Computed values

Formula & Symmetry & Case & Theory & Remark & Result & observed \\
\hline
hafnium tin telluride (HfSnTe4) & - & free-standing 2D crystal & WC & - & electron work function 5.2 eV & - \\
Be$_3$ZnO$_4$ & Amm2 & shear strain of +3.6% between the [001] and [010] directions & GGA-PBEsol & - & average electron effective mass 0.47 m_e & - \\
Pd$_3$Cu & Pmmm & - & AM05 & - & min. optical phonon freq. at Γ (imag. as negative) 94.20 cm^-1 & - \\
Pd$_2$NiSi$_6$ & Immm & - & MACE-MPA-0 (machine-learned potential) & - & K$_0$ 142 GPa & - \\
monoclinic Nb$_6$C$_5$ & - & (010) in-plane biaxial strain of +1.5% & GGA-PBEsol & - & unit-cell parameter a 5.531 Å; b 9.332 Å; unit-cell parameter c 5.517 Å; density ρ 7.647 g/cm³; average nearest-neighbor distance 2.137 Å; shortest Nb–X distance (X in the first shell) 2.115 Å & Nb6C5 (C2/m): a = 5.447, b = 9.435, c = 5.447 Å (diffraction, on the paper's own axes) \\
Ti$_2$VS$_4$Se$_2$ & P3m1 & - & LDA & doubtful: it includes the strain energy of another functional's geometry & E$_f$ -1.2 eV per atom & - \\
CsCrP$_2$Se$_7$ & C2 & +0.5% uniaxial deformation along [100] & MACE-MPA-0 (machine-learned potential) & - & strain energy E$_s$ 0.088 meV per atom; longitudinal stress in uniaxial tension (+) or compression (−) 0.179 GPa & - \\
LiAgIn$_2$Te$_4$ & I-4 & - & PET-OMAD-S (machine-learned potential) & - & E$_f$ -0.4 eV per atom & - \\
Ti$_2$PdZn & P4/mmm & (001) in-plane biaxial strain of -1% & GGA-PBEsol & without LO-TO splitting & top zone-centre optical mode 252 cm^-1 & - \\
1T-HfS$_2$ & - & - & PBE+D3(BJ) & - & Voigt–Reuss–Hill shear modulus 29.02 GPa; Young's modulus (Voigt–Reuss–Hill average) 70.20 GPa; c$_{11}$ 147.1 GPa; c$_{12}$ 27.28 GPa; c$_{13}$ 8.43 GPa & - \\
TiNbCr2C2 & P4mm & - & GGA-PBEsol & - & density ρ 6.769 g/cm³; average nearest-neighbor distance 1.996 Å; unit-cell parameter a 3.061 Å; unit-cell parameter c 7.038 Å; average Nb-site bond length (5 nearest neighbors) 2.161 Å & - \\
wurtzite CuCl & P6$_3$mc & - & GGA-PBEsol & - & calculated bandgap energy 0.6 eV & CuCl (F-43m): band gap = 3.35 eV (bulk) \\